Simulation summary

In experiments on NiO (Fm-3m), the volume is 9.11 Å³/atom (diffraction). We ran r2SCAN+rVV10 on tetragonal nickel monoxide (I4/mmm) (parallel spin configuration) (remark: doubtful) and found that its volume is 9.1 Å³ per atom. We ran DD-RSH-CAM on trigonal GaAl6ScN8 (P3m1) (under uniaxial strain of +3.6% in the [0001] direction) and found that its theoretical smallest direct gap is 4.851 eV and its median energy of the optical transitions is 10.43 eV. When CdB2C8N8 (P-3m1) is calculated with MVS, the mean electron mass is 1.42 electron masses. When cubic Lu2CaO4 (Fd-3m) is calculated with r²SCAN, the bulk modulus is 127 GPa.